Simulation summary

- trigonal In<sub>2</sub>AlN<sub>2</sub>As (P3m1): DFT-PBEsol (remark: doubtful) reflectance at 589 nm 45.97 %, refractive index at 589 nm 2.617, refractive index at 193 nm 1.376
- Au2CdSnS4 (Pmn21): DFT-r2SCAN density 6.281 g/cm³, mean distance to the nearest neighbour 2.379 Å, lattice constant a 8.095 Å, lattice constant b 7.342 Å, lattice constant c 6.702 Å, mean distance from the Sn site to its 4 nearest neighbours 2.430 Å
- monoclinic Y<sub>2</sub>Pd<sub>6</sub>Al (C2/m): MACE-MPA-0 (machine-learned potential) (remark: without LO-TO splitting) top optical phonon 367 cm-1
- orthorhombic ordered HgS<sub>0.2</sub>Te<sub>0.8</sub> (Imm2): Stillinger-Weber (force field) bulk modulus 47 GPa
- orthorhombic Nb<sub>2</sub>TaVGe<sub>2</sub> (Immm), constrained to the Zr<sub>2</sub>TaVGe<sub>2</sub> lattice: DFT-r2SCAN mean distance to the nearest neighbour 2.716 Å, mean distance from the Nb site to its 5 nearest neighbours 2.760 Å
- 2H-NbS<sub>2</sub> (P6<sub>3</sub>/mmc), -2% uniaxial strain parallel to [11-20]: rev-vdW-DF2 density of states within about 0.2 eV of the Fermi level 0.874 states/eV per atom, energy relative to the unstrained cell 4.102 meV/atom, uniaxial stress, positive in tension -3.440 GPa
- orthorhombic Ba<sub>2</sub>SrTi<sub>3</sub>O<sub>9</sub> (Amm2), -3% equibiaxial strain in (010): MACE-MPA-0 (machine-learned potential) energy relative to the unstrained cell 24.58 meV/atom, mean in-plane stress, positive in tension -10.74 GPa
- tetragonal VMo<sub>5</sub>Sn<sub>2</sub> (P-4m2): MACE-MPA-0 (machine-learned potential) volume 16.5 Å³/atom
- Zr2CrAg (P4/mmm), +2% biaxial strain in the (001) plane, other dimensions held: vdW-DF3-opt2 density of states within about 0.2 eV of the Fermi level 1.082 states/eV per atom, mean Fermi velocity 2.875 10⁵ m/s
- tetragonal Pt<sub>5</sub>NiSb (P4/mmm): SOGGA11 net moment 0.00 μB/atom
- TaP (I41md), +2% uniaxial strain along [001]: r2SCAN+rVV10 calculated band gap 0.00 eV; vs lab value: unstrained TaP (I41md): band gap 0 eV (metallic, no gap)
- rhombohedral TaNb<sub>2</sub>W<sub>4</sub>Cr (R-3m): HSE12s volume 15.9 Å³/atom